First-principles data

When Ba2BiTaO6 (Amm2) is calculated with MACE-MPA-0 (machine-learned potential) (remark: without LO-TO splitting), the highest-frequency Γ mode without LO–TO splitting is 748 cm^-1.

When TiPdAgAl (F-43m, No. 216) is calculated with PET-MAD-S 1.6 (machine-learned potential) (remark: without LO-TO splitting), the highest-frequency Γ mode without LO–TO splitting is 280 cm^-1.

We ran DFT-PBE on rutile SnO2 (P42/mnm, No. 136) (+3% biaxial strain in (001), no Poisson relaxation) (remark: without LO-TO splitting) and found that its highest-frequency Γ mode without LO–TO splitting is 638 cm^-1. In the lab, unstrained SnO2 (rutile, P42/mnm) shows a highest zone-centre phonon of 782 cm⁻¹ (single crystal, B2g).

We ran SevenNet-l3i5 (machine-learned potential) on ZnMn2Te3 (P-3m1) (remark: doubtful: it relaxed to a cell whose proportions differ from the given one's by over 8%; without LO-TO splitting) and found that its highest-frequency Γ mode without LO–TO splitting is 122 cm^-1.

When Sc3TaO7 (Cmmm, No. 65) is calculated with MACE-MPA-0+D3(BJ) (machine-learned potential) (remark: without LO-TO splitting), the highest-frequency Γ mode without LO–TO splitting is 907 cm^-1.

When SnCd6SeTe6 (Cm) is calculated with PET-OMAD-S (machine-learned potential) (remark: doubtful; without LO-TO splitting), the highest-frequency Γ mode without LO–TO splitting is 143 cm^-1.

When K2NiF4-type Ba2ZrS4 is calculated with PET-OMAD-S (machine-learned potential) (remark: without LO-TO splitting), the highest-frequency Γ mode without LO–TO splitting is 367 cm^-1.

We ran DFT-PBEsol on ScP (Fm-3m, No. 225) (using the ScAs cell parameters) (remark: without LO-TO splitting) and found that its highest-frequency Γ mode without LO–TO splitting is 261 cm^-1.

We ran PBE+D3(BJ) on trigonal Te (P3221) (-1.5% biaxial strain in the (0001) plane) (remark: without LO-TO splitting) and found that its highest-frequency Γ mode without LO–TO splitting is 126 cm^-1. Experiment gives unstrained Te (trigonal, P3121) a highest zone-centre phonon of 140 cm⁻¹ (300 K, Raman scattering).

When La2NiZrO6 (P4/mmm, No. 123) is calculated with SevenNet-l3i5 (machine-learned potential) (remark: without LO-TO splitting), the highest-frequency Γ mode without LO–TO splitting is 718 cm^-1.

We ran SevenNet-0 (machine-learned potential) on Y2Si3As4O3 (P-421m, No. 113) (remark: without LO-TO splitting) and found that its highest-frequency Γ mode without LO–TO splitting is 731 cm^-1.

When CdSrHg2 (Fm-3m) is calculated with PET-OMAD-S (machine-learned potential) (remark: without LO-TO splitting), the highest-frequency Γ mode without LO–TO splitting is 127 cm^-1.